Computed values

When BP (F-43m) is measured, the smallest direct gap is 4.25 eV (film, photo- and electroreflectance).
Task: estimate the GW (G₀W₀@PBE) result for wurtzite BP.
Answer: calculated smallest direct gap 3.607 eV

Task: estimate the LDA result for shandite-type Ni3Sn2S2 (R-3m).
Answer: density of states within about 0.2 eV of the Fermi level 0.488 states/eV per atom

Task: estimate the PBE result for a sheet of TaS2 (remark: without LO-TO splitting).
Answer: top optical phonon 385 cm⁻¹

Q: What does PBE give for ordered Si0.5Ge0.5 (Pmma) ((100) biaxial strain, ε = -2.4%)?
A: The lattice constant a is 4.013 Å, the lattice constant b is 3.879 Å, the lattice constant c is 5.471 Å, the density is 3.927 g/cm³, the mean distance to the nearest neighbour is 2.383 Å and the shortest distance from Ge to its first shell of neighbours is 2.389 Å.

Task: estimate the PET-OMAD-S (machine-learned potential) result for CaHfTa2O8 (P2) (under uniaxial strain of -0.8% in the [001] direction).
Answer: volume 12.2 Å³ per atom

Task: estimate the PBE+D3(BJ) result for SrMg (Pm-3m) (lattice parameters set to SrCd values) (remark: without LO-TO splitting).
Answer: top optical phonon 198 cm⁻¹

Q: What does r2SCAN give for a sheet of ordered InTe0.5Se0.5 (remark: doubtful)?
A: The ionization potential is 5.67 eV.

Task: estimate the PBE result for Zr2V3N5 (R-3m) (under uniaxial strain of -0.75% in the [0001] direction).
Answer: lattice constant a 3.080 Å, lattice constant c 36.73 Å, density 6.692 g/cm³, mean distance to the nearest neighbour 2.142 Å, shortest distance from V to its first shell of neighbours 2.096 Å and longest distance from V to its first shell of neighbours 2.115 Å